Computed values

r2SCAN gives monoclinic ZrSrSiO₅ [C2/c] (ISPIN = 1) a V/N of 14 Å^3/atom.
r2SCAN+rVV10 predicts that cubic La₂Ba₂Sb₃ [I2₁3] has a V/N of 36 Å^3/atom.
r2SCAN gives monoclinic Al₄Hg [P2₁/m] a V/N of 18 Å^3/atom.
r2SCAN gives tetragonal Cd₂Rh₂Lu [I4/mmm] a V/N of 18 Å^3/atom.
r2SCAN predicts that orthorhombic Y₂RaSe₄ [Pnma] has a V/N of 30 Å^3/atom.
r2SCAN predicts that orthorhombic Al₃Ca [Cmcm] has a V/N of 21 Å^3/atom.
HSE06 gives Bi4Cu2O4Te3 [I4/mmm] a V/N of 20 Å^3/atom.
r2SCAN+rVV10 gives CdSnN2 [R-3m] a V/N of 15 Å^3/atom.
r2SCAN gives monoclinic ThTb₆Se₈ [C2/m] a V/N of 25 Å^3/atom.
r2SCAN gives Pm4NiO7 [C2/m] a V/N of 14 Å^3/atom.
r2SCAN predicts that monoclinic RuCoTe₄ [P2₁/c] has a V/N of 22 Å^3/atom.
r2SCAN gives CsMo6S12 [P-1] a V/N of 26 Å^3/atom.
r2SCAN gives orthorhombic stannous sulfate [Pnma] a V/N of 15 Å^3/atom. Experimentally, it has a volume of 13.87 Å³/atom (diffraction).
r2SCAN gives cubic Pd₃Th₃Sb₄ [I4̄3d] a V/N of 24 Å^3/atom.
r2SCAN predicts that monoclinic IrRh₅Se₈ [P2] has a V/N of 19 Å^3/atom.
r2SCAN gives monoclinic Pt₅TiSi [Cm] a V/N of 15 Å^3/atom.
r2SCAN gives tetragonal Zn₉CuNi₁₂RbSb₂ [P4mm] a V/N of 14 Å^3/atom.
r2SCAN gives GeNb6O16 [P-1] a V/N of 12 Å^3/atom.
r2SCAN gives tetragonal Cd₈Ag [I4/mmm] a V/N of 21 Å^3/atom.
r2SCAN gives rhombohedral SnGa₃ZnNi₃ [R3̄m] a V/N of 15 Å^3/atom.
r2SCAN gives orthorhombic SrBaLi₂Sb₂ [Pmc2₁] a V/N of 29 Å^3/atom.
r2SCAN predicts that hexagonal AlNaSi [P6₃/mmc] has a V/N of 23 Å^3/atom. Experimentally, AlNaSi (P4/nmm) has a volume of 21.03 Å³/atom (diffraction).
r2SCAN+U gives CaMn(PO4)2 [C2/m] a V/N of 12 Å^3/atom.
r2SCAN predicts that trigonal TcCuO₄ [P3₁21] has a V/N of 16 Å^3/atom.
r2SCAN+D4 predicts that triclinic MoNbSb₃Se₂S₂ [P1̄] has a V/N of 24 Å^3/atom.
r2SCAN+U predicts that LiCuFe4O8 [P43212] has a V/N of 10 Å^3/atom.
r2SCAN gives La3Sb5O12 [I-43m] a V/N of 18 Å^3/atom.
r2SCAN+rVV10 predicts that orthorhombic zinc selenite [Pnma] has a V/N of 11 Å^3/atom. As measured, ZnSeO3 (Pbca) has a volume of 13.40 Å³/atom (diffraction).
r2SCAN predicts that orthorhombic In₂MgGe₃O₁₀ [Amm2] has a V/N of 13 Å^3/atom.
HSE06 predicts that Li2AlBS4 [I-4] has a V/N of 17 Å^3/atom.
BEEF-vdW predicts that NbCoGa5 [P4/mmm] has a V/N of 16 Å^3/atom.
r2SCAN+rVV10 gives cubic La₂Te₂O₇ [Fd3̄m] a V/N of 15 Å^3/atom.